Calculated properties

Bi₄GaAl₃ (No. 215), (001) biaxial strain, ε = -1% by DFT-PBE → V/N 33.6 Å^3/atom
GaAu₂Gd₂P (No. 187) by DFT-PBEsol → V/N 20.5 Å^3/atom
chalcopyrite lithium thioindate by DFT-PBEsol → V/N 22.4 Å^3/atom [experiment: LiInS2 (Pna21): volume = 22.43 Å³/atom (diffraction)]
Ti₂CSi (No. 59) by DFT-PBE → V/N 13.3 Å^3/atom
bismuth triiodide (No. 147), (0001) biaxial strain, ε = +2.4% by PET-OMAD-S+D3(BJ) (machine-learned potential) → V/N 42.0 Å^3/atom [experiment: unstrained BiI3 (P-3): volume = 41.94 Å³/atom (diffraction)]
Zn₈S₇Se (No. 6), uniaxially strained by +3% along [010] by DFT-PBE → V/N 20.9 Å^3/atom
MoTaCN (No. 156) by DFT-r2SCAN → V/N 10.7 Å^3/atom
Ga₂In₄P₃As₃ (No. 8), uniaxially strained by -2% along [001] by DFT-r2SCAN → V/N 24.9 Å^3/atom